First-principles data

[DFT (PBEsol)] Pt2Mo-type MoNi₂: average DOS within approximately ±0.2 eV of the Fermi level = 0.712 states/eV per atom, average electron speed at the Fermi level = 3.825 10⁵ m/s
[DFT (PBE)] SiGe₃O₈ (C2) (remark: doubtful: it includes the strain energy of another functional's geometry): formation energy from the elements = -1.83 eV per atom
[DFT (PBEsol)] Ti₂SnO₆ (titanium tin oxide) (C222): lowest optical phonon frequency at Γ (imaginary shown as negative) = -36.22 cm-1
[MACE-MPA-0 (machine-learned potential)] BaSrTi₂O₆ (BST50) (Imm2), (010) biaxial strain, ε = +1.2%: atomic volume = 13.1 Å³ per atom
[DFT (PBEsol)] Si (silicon) (Ia3̄) (remark: doubtful: it includes the strain energy of another functional's geometry): structural energy difference relative to the Cmcm form = 29.05 meV/atom
[MACE-MPA-0 (machine-learned potential)] Li₂HfO₃ (lithium hafnate) (Immm): energy relative to the C2/c ordering = 7.745 meV/atom
[PET-OMat-S (machine-learned potential)] ZrWGe2Si2 (C2): Hill-averaged shear modulus G_H = 103.4 GPa, aggregate Young's modulus Y (VRH) = 251.7 GPa, ν_VRH = 0.217, polycrystalline longitudinal sound velocity = 5.870 km/s, polycrystalline transverse sound velocity = 3.529 km/s, Debye temperature Θ_D from the average sound velocity = 462.3 K
[DFT (PBEsol)] AgMgHBr₂ (Pmmm): atomic volume = 19.5 Å³ per atom
[PW91] LiBr (lithium bromide) (P6₃/mmc), (101̄0) biaxial strain, ε = -1%: computed lowest direct band-gap energy E_dir = 4.949 eV [measured: unstrained LiBr (Fm-3m): band gap = 7.6 eV]
[PBE+D3(BJ)] LaSb2AlO6 (R3), at 7.5 GPa: computed electronic band gap = 2.52 eV
[SevenNet-0 (machine-learned potential)] V6As5P (P-62m), at 3 GPa: atomic volume = 14.7 Å³ per atom
[PET-MAD-S 1.6 (machine-learned potential)] SiO2 (C2/c), +1.6% uniaxial strain along [001]: atomic volume = 14.7 Å³ per atom [measured: unstrained SiO2 (C2/c): volume = 17.22 Å³/atom (diffraction)]
[DFT (PBE)] monoclinic BaBiO3 (C2/m), -1% uniaxial strain along [010] (remark: doubtful: the gap is so narrow that the bands may be crossed or inverted): computed lowest direct band-gap energy E_dir = 0.855 eV
[GLLB-SC] InGaPAs (R3m), +1% biaxial strain in the (0001) plane, other dimensions held: computed electronic band gap = 0.50 eV
[HSE06@PBE] Ga2AlAs3 (P3m1): computed lowest direct band-gap energy E_dir = 1.232 eV
[DFT (PBE)] RbCd₄As₃ (rubidium cadmium arsenide) (R3̄m): a = 4.561 Å, lattice constant c = 37.62 Å, mass density = 5.585 g/cm^3, mean nearest-neighbour (NN) spacing = 2.826 Å, shortest As–X distance (X in the first shell) = 2.688 Å, largest As–ligand distance in the first coordination shell = 3.242 Å [measured: a = 4.475, c = 36.946 Å (200 K, diffraction)]
[GFN1-xTB (tight binding)] Ti₃V₂CN₄ (R3m), at 9 GPa: atomic volume = 8.2 Å³ per atom
[GLLB-SC] MgZnO₂ (magnesium zinc oxide) (Pm), +2% biaxial strain parallel to (010), zero out-of-plane strain: CBM effective mass = 0.35 mₑ
[SevenNet-l3i5 (machine-learned potential)] InAlPAs (Pmm2), (001) biaxial strain, ε = -4.5%: atomic volume = 23.7 Å³ per atom
[DFT (r2SCAN)] rock-salt barium selenide (remark: without LO-TO splitting): ω_max(Γ) = 107 cm-1 [measured: highest zone-centre phonon = 100 cm⁻¹ (infrared reflection TO mode)]
[DFT (r2SCAN)] H (hydrogen) (Cmmm) (remark: doubtful: it includes the strain energy of another functional's geometry): structural energy difference relative to the I4/mmm form = 5.68 meV/atom
[DFT (PBE)] Hf₂ZrSiSe₈ (Cm): CBM effective mass = 0.40 mₑ
[DFT (r2SCAN)] HfZr₂N₃ (hafnium zirconium nitride) (Cmmm) (remark: doubtful: it includes the strain energy of another functional's geometry): formation energy from the elements = -1.98 eV per atom
[DFT (PBE)] gamma-titanium aluminide: atomic volume = 16.2 Å³ per atom